| Crystal | Space group | Case | Functional | Result | expt. |
|---|---|---|---|---|---|
| Hf2Pt2AlSb | No. 122 | - | PBEsol | elastic tensor component C33 224.9 GPa; elastic tensor component C44 78.05 GPa; Poisson's ratio from the Hill-averaged bulk and shear moduli 0.305; polycrystalline P-wave velocity 4.447 km/s; transverse wave speed cT in a polycrystalline solid 2.357 km/s; Debye temperature from elastic constants 288.0 K | - |
| Pb2LaTaO6 | R-3 | - | CAM-B3LYP | elastic tensor component C33 150.7 GPa; elastic tensor component C44 53.08 GPa; Poisson's ratio from the Hill-averaged bulk and shear moduli 0.313; polycrystalline P-wave velocity 4.080 km/s; transverse wave speed cT in a polycrystalline solid 2.128 km/s; Debye temperature from elastic constants 282.6 K | - |
| BaPdTe | No. 187 | - | PBEsol | elastic tensor component C33 75.19 GPa; elastic tensor component C44 26.43 GPa; Poisson's ratio from the Hill-averaged bulk and shear moduli 0.293; polycrystalline P-wave velocity 3.616 km/s; transverse wave speed cT in a polycrystalline solid 1.955 km/s; Debye temperature from elastic constants 213.4 K | - |
| BaYCu2Ge2 | No. 164 | - | PBEsol | elastic tensor component C33 93.43 GPa; elastic tensor component C44 33.33 GPa; direction-averaged Drude plasma frequency 3.155 eV; ωp (basal plane) 3.382 eV; intraband plasma energy for polarisation parallel to the c axis 2.642 eV; product of resistivity and electron mean free path, averaged over directions 23.93 10⁻¹⁶ Ω m² | - |
| Ti2Ru4IrAl3 | No. 99 | - | PBEsol | elastic tensor component C33 394.3 GPa; elastic tensor component C44 103.1 GPa; Poisson's ratio from the Hill-averaged bulk and shear moduli 0.284; polycrystalline P-wave velocity 6.406 km/s; transverse wave speed cT in a polycrystalline solid 3.520 km/s; Debye temperature from elastic constants 489.2 K | - |
| HfTi5C3N3 | P4mm | - | PBEsol | elastic tensor component C33 590.0 GPa; elastic tensor component C44 186.8 GPa; Poisson's ratio from the Hill-averaged bulk and shear moduli 0.210; polycrystalline P-wave velocity 8.879 km/s; transverse wave speed cT in a polycrystalline solid 5.381 km/s; Debye temperature from elastic constants 821.0 K | - |
| ZrTaSnTe6 | No. 156 | - | rVV10 | elastic tensor component C33 38.05 GPa; elastic tensor component C44 8.50 GPa; Poisson's ratio from the Hill-averaged bulk and shear moduli 0.302 | - |
| AlN | - | - | PBEsol | elastic tensor component C33 357.2 GPa; elastic tensor component C44 110.8 GPa; Poisson's ratio from the Hill-averaged bulk and shear moduli 0.253; Vickers hardness (empirical model) 18.02 GPa; polycrystalline P-wave velocity 10.54 km/s; transverse wave speed cT in a polycrystalline solid 6.061 km/s | C33 389 GPa (wurtzite, 298 K), C44 120 GPa (wurtzite, 300 K), Poisson's ratio 0.25 (ceramic, hot-pressed), Knoop hardness 1230 kgf/mm² (hexagonal, load 1 kgf), longitudinal speed of sound 10127 m/s (wurtzite), transverse speed of sound 6.4 km/s (from the single-crystal elastic constants) |
| TaNbN | P31m | - | PBEsol | elastic tensor component C33 472.0 GPa; elastic tensor component C44 162.8 GPa; Poisson's ratio from the Hill-averaged bulk and shear moduli 0.285; polycrystalline P-wave velocity 6.321 km/s; transverse wave speed cT in a polycrystalline solid 3.466 km/s; Debye temperature from elastic constants 487.4 K | - |
| Hf4ZrCu | No. 123 | - | PBEsol | elastic tensor component C33 148.0 GPa; elastic tensor component C44 64.81 GPa; direction-averaged Drude plasma frequency 3.936 eV; ωp (basal plane) 4.383 eV; intraband plasma energy for polarisation parallel to the c axis 2.837 eV; product of resistivity and electron mean free path, averaged over directions 11.67 10⁻¹⁶ Ω m² | - |
| CdAs2 | No. 98 | under 1.5 GPa | PBEsol | elastic tensor component C33 101.6 GPa; elastic tensor component C44 34.28 GPa; Poisson's ratio from the Hill-averaged bulk and shear moduli 0.330 | - |
| V4CP2N | No. 164 | - | PBEsol | elastic tensor component C33 391.0 GPa; elastic tensor component C44 207.0 GPa; Poisson's ratio from the Hill-averaged bulk and shear moduli 0.255; polycrystalline P-wave velocity 8.799 km/s; transverse wave speed cT in a polycrystalline solid 5.046 km/s; Debye temperature from elastic constants 756.8 K | - |
| ScZrSi2As2 | No. 99 | - | HSE06 | elastic tensor component C33 178.0 GPa; elastic tensor component C44 31.29 GPa; Poisson's ratio from the Hill-averaged bulk and shear moduli 0.287; polycrystalline P-wave velocity 5.859 km/s; transverse wave speed cT in a polycrystalline solid 3.202 km/s; Debye temperature from elastic constants 405.0 K | - |
| SrPt2As2 | No. 139 | - | PBEsol | elastic tensor component C33 157.5 GPa; elastic tensor component C44 28.92 GPa; direction-averaged Drude plasma frequency 4.772 eV; ωp (basal plane) 5.259 eV; product of resistivity and electron mean free path, averaged over directions 15.35 10⁻¹⁶ Ω m²; basal-plane ρλ 13.09 10⁻¹⁶ Ω m² | - |
| BaCaPtGa | No. 160 | - | PBEsol | elastic tensor component C33 17.55 GPa; elastic tensor component C44 5.69 GPa; direction-averaged Drude plasma frequency 3.302 eV; ωp (basal plane) 3.578 eV; intraband plasma energy for polarisation parallel to the c axis 2.667 eV; product of resistivity and electron mean free path, averaged over directions 18.73 10⁻¹⁶ Ω m² | - |
| AgInGeTe4 | I-4 | - | PBEsol | elastic tensor component C33 35.19 GPa; elastic tensor component C44 19.60 GPa; maximum zone-centre vibrational frequency of the computational cell 221.5 cm⁻¹; Poisson's ratio from the Hill-averaged bulk and shear moduli 0.294; polycrystalline P-wave velocity 2.675 km/s; transverse wave speed cT in a polycrystalline solid 1.445 km/s | - |
| V4GaSi | No. 123 | - | HSE06 | elastic tensor component C33 339.6 GPa; elastic tensor component C44 108.6 GPa; Poisson's ratio from the Hill-averaged bulk and shear moduli 0.291; polycrystalline P-wave velocity 7.114 km/s; transverse wave speed cT in a polycrystalline solid 3.865 km/s; Debye temperature from elastic constants 544.3 K | - |
| CaTi2Pt2 | No. 139 | - | PBEsol | elastic tensor component C33 172.9 GPa; elastic tensor component C44 38.91 GPa; Poisson's ratio from the Hill-averaged bulk and shear moduli 0.346; polycrystalline P-wave velocity 4.523 km/s; transverse wave speed cT in a polycrystalline solid 2.193 km/s; Debye temperature from elastic constants 271.8 K | - |
| K3RbBeAs2 | R3m | - | PBEsol | elastic tensor component C33 43.10 GPa; elastic tensor component C44 4.65 GPa; Poisson's ratio from the Hill-averaged bulk and shear moduli 0.291; polycrystalline P-wave velocity 3.308 km/s; transverse wave speed cT in a polycrystalline solid 1.795 km/s; Debye temperature from elastic constants 183.3 K | - |
| NiHgF6 | No. 148 | - | PBEsol | elastic tensor component C33 64.26 GPa; elastic tensor component C44 23.93 GPa; Poisson's ratio from the Hill-averaged bulk and shear moduli 0.303; polycrystalline P-wave velocity 2.821 km/s; transverse wave speed cT in a polycrystalline solid 1.499 km/s; Debye temperature from elastic constants 213.2 K | - |
| SrCuIn2Ge | No. 107 | - | HSE06 | elastic tensor component C33 112.3 GPa; elastic tensor component C44 37.07 GPa; Poisson's ratio from the Hill-averaged bulk and shear moduli 0.239; polycrystalline P-wave velocity 3.946 km/s; transverse wave speed cT in a polycrystalline solid 2.312 km/s; Debye temperature from elastic constants 267.4 K | - |
| CsCdSbCl6 | No. 149 | - | PBEsol | elastic tensor component C33 14.24 GPa; elastic tensor component C44 5.72 GPa; Poisson's ratio from the Hill-averaged bulk and shear moduli 0.355; polycrystalline P-wave velocity 2.565 km/s; transverse wave speed cT in a polycrystalline solid 1.216 km/s; Debye temperature from elastic constants 124.9 K | - |
| PbWF6 | R-3 | - | PBEsol | elastic tensor component C33 24.42 GPa; elastic tensor component C44 14.43 GPa; Poisson's ratio from the Hill-averaged bulk and shear moduli 0.207; polycrystalline P-wave velocity 1.452 km/s; transverse wave speed cT in a polycrystalline solid 0.883 km/s; Debye temperature from elastic constants 111.2 K | - |
| SrCuPF | No. 129 | - | PBEsol | elastic tensor component C33 94.76 GPa; elastic tensor component C44 48.40 GPa; Poisson's ratio from the Hill-averaged bulk and shear moduli 0.274; polycrystalline P-wave velocity 5.043 km/s; transverse wave speed cT in a polycrystalline solid 2.812 km/s; Debye temperature from elastic constants 365.0 K | - |